## Al2In4PSb5 in P3m1, no. 156
SevenNet-0 (machine-learned potential) results
shear modulus (VRH average): 12.49 GPa
VRH Young's modulus: 34.12 GPa
elastic stiffness coefficient c11: 55.44 GPa
elastic stiffness coefficient c12: 33.91 GPa
elastic stiffness coefficient c13: 33.35 GPa
elastic stiffness coefficient c33: 71.62 GPa

## HgS2Zn in R-3m, no. 166
LDA results
formation energy: -0.38 eV atom⁻¹

## WTe2 (tungsten ditelluride), two-dimensional (2D) nanosheet
PET-OMAD-S (machine-learned potential) results
average in-plane Young's modulus Y2D: 89.74 N/m

## HfNi2Si2 in I4/mmm, +3% biaxial strain in the (100) plane
PET-MAD-S 1.6 (machine-learned potential) results
ΔE vs. the undeformed cell: 18.21 meV per atom
average in-plane stress (tensile positive): 6.811 GPa

## Sr2SnRuO6 in C2/m
PBEsol results
DOS within ~0.2 eV of EF: 0.487 states/eV per atom
near-EF spin polarization: -99.42 %
maximum atom-resolved spin moment: 1.055 Bohr magnetons

## HgO8Ta2Zr in Cm, no. 8
PBE results
average distance from the Hg site to its 7 nearest neighbors: 2.528 Å

## Al2C2Ca3Hf3 in P-4m2, no. 115, +0.5% uniaxial strain along [110]
PBE results
average volume per atom: 20.6 Å³ per atom

## Zr2SSe3 in P3m1
GFN1-xTB (tight binding) results
remark: doubtful: it relaxed to a cell whose proportions differ from the given one's by over 8%
average volume per atom: 23.1 Å³ per atom

## Sn2GeSiO8 in Pmmm
rSCAN results
reciprocal of the direction-averaged inverse hole effective mass: 1.597 m₀

## CoCu in P-6m2, no. 187, -2.4% biaxial strain in the (11-20) plane
WC results
net spin moment: 0.82 Bohr magnetons per atom

## trigonal selenium
PBE+D3(BJ) results
average volume per atom: 24.4 Å³ per atom
lab value: volume 26.10 Å³/atom (diffraction)

## Pt2SiSn in Pmn2_1, no. 31, +2% biaxial strain in the (001) plane
r²SCAN+rVV10 results
DOS within ~0.2 eV of EF: 0.283 states/eV per atom